At the DFT (PBEsol) level, half-Heusler HfIrAs shows a maximum phonon frequency at Γ (simulation cell) of 215.1 cm-1.
According to SevenNet-l3i5 (machine-learned potential), ordered Hg0.5Cd0.5S0.5Te0.5 in P3m1, no. 156 has a maximum phonon frequency at Γ (simulation cell) of 222.1 cm-1.
According to r2SCAN meta-GGA, BaMgAl in I4/mmm, no. 139 (uniaxial [110] strain of +2%, laterally clamped) (remark: without LO-TO splitting) has a maximum zone-center phonon frequency (no LO-TO splitting) of 284 cm-1.
According to r2SCAN+SOC, FeIr2Cd3 in P4/mmm (remark: not the ground state) has a total magnetic moment per atom of 0.55 μ_B/atom.
At the PET-OMAD-S (machine-learned potential) level, stishovite (SiO2) in P42/mnm, no. 136 shows a G_VRH of 202.7 GPa, a Hill-averaged Young's modulus of 490.3 GPa, a c11 of 399.6 GPa, a c12 of 192.4 GPa, a c13 of 179.9 GPa and a c33 of 687.0 GPa. Experimentally, it has a shear modulus of 220 GPa (ultrasonic sound velocities), a Young's modulus of 531 GPa (ultrasonic sound velocities), a C11 of 466 GPa (stishovite, Brillouin scattering), a C12 of 211 GPa (stishovite (rutile structure), 298 K), a C13 of 203 GPa (stishovite (rutile structure), 298 K) and a C33 of 776 GPa (stishovite (rutile structure), 298 K).
According to r2SCAN+rVV10, In7NP6 in I-4m2, no. 119 has a ΔHf of -0.26 eV/atom.
According to PET-MAD-S 1.6+D3(BJ) (machine-learned potential), SNF in P-421c, no. 114 (P = 4 GPa) has a mean atomic volume of 12.3 Å³/atom.
At the r2SCAN meta-GGA level, CoAuBi3 in P21/m, no. 11 (remark: without LO-TO splitting) shows a maximum zone-center phonon frequency (no LO-TO splitting) of 232 cm-1.
At the evGW@r2SCAN level, CaN2Cl2 in C2/m, no. 12 (+2.4% equibiaxial strain in (001), other strain components zero) shows a calculated minimum direct band gap of 10.92 eV.
According to DFT (PBEsol), NiPtPb2 in P-3m1, no. 164 (remark: without LO-TO splitting) has a maximum zone-center phonon frequency (no LO-TO splitting) of 210 cm-1.
According to r2SCAN meta-GGA, Ru3IrNi2 in P3m1, no. 156 has a lowest optical phonon frequency at Γ (imaginary shown as negative) of 76.16 cm-1.
According to r2SCAN meta-GGA, KO2Cl in Cmcm, no. 63 has a unit cell dimension a of 6.148 Å, a cell length b of 6.331 Å, a c lattice constant of 7.338 Å, a theoretical density of 2.478 g/cc and a mean distance to the closest neighbouring atom of 1.881 Å. When it is measured, a = 6.145, b = 6.38, c = 7.375 Å (293 K, diffraction, on the paper's own axes).
At the r2SCAN+SOC level, Sn2In2Te5 in P-3m1 (remark: doubtful: it includes the strain energy of another functional's geometry) shows a ΔHf of -0.31 eV/atom.
According to BLYP, TiPtPdZn in I-4m2, no. 119 (in the unit cell of ScPtPdZn) has a density of states N(E) averaged over approximately EF ± 0.2 eV of 0.855 states/eV per atom and a ⟨vF⟩ of 2.012 10⁵ m/s.
At the HSE06+BSE level, Cs3TeO4F in P-43m, no. 215 (+3% equibiaxial strain in (111), other strain components zero) shows a binding energy E_bind of the lowest momentum-direct exciton of 2.766 eV and an energy of the lowest optically active exciton of 3.343 eV.
According to WC, Ti8LiPtCu2 in C2/m, no. 12 has a density of states N(E) averaged over approximately EF ± 0.4 eV of 0.810 states/eV per atom.